| Compound | Symmetry | System | Method | Remark | Result | measured |
|---|---|---|---|---|---|---|
| V4CrCo | P4/mmm | neutral Co-on-Cr antisite, 24-atom cell, from the pure elements | HSE06 | doubtful: it includes the strain energy of another functional's geometry | defect formation energy -0.4 eV | - |
| cadmium oxide | P63/mmc | - | OFR2 | - | density of states within about 0.2 eV of the Fermi level 0.160 states/eV per atom; mean Fermi velocity 1.686 10⁵ m/s | - |
| Ir4As4Te3Se | R3 | - | HLE16 | doubtful | mean electronic relative permittivity 21.82; long-wavelength refractive index (mean over directions) 4.671 | - |
| V2MoPd | P4/mmm | - | vdW-DF3-opt2 | - | density of states within about 0.2 eV of the Fermi level 1.179 states/eV per atom; mean Fermi velocity 2.779 10⁵ m/s | - |
| SrRu2O6 | P-31m | ruthenium-site platinum, 1 in every 6 substituted | revM11 | - | calculated widest gap near the Fermi level 5.283 eV; calculated gap between filled and empty levels 5.283 eV | undoped SrRu2O6 (P-31m): band gap = 0.4 eV (single crystal, 10 K, Ru L3 RIXS) |
| Ir2Rh7 | P-31m | (11-20)-oriented surface, 7.0 Å thick film | PBEsol | - | surface energy 2.9 J/m² | - |
| In2GaAl5N8 | Cm | neutral N vacancy (site 7 of 8), 32-atom cell, from the pure elements | HSE06 | doubtful: it includes the strain energy of another functional's geometry | defect formation energy 4.3 eV | - |
| Ti4InSnC2 | P-6m2 | neutral titanium vacancy (site 1 of 2), relative to the pure elements, supercell of 32 atoms | HSE06 | doubtful: it includes the strain energy of another functional's geometry | defect formation energy 4.2 eV | - |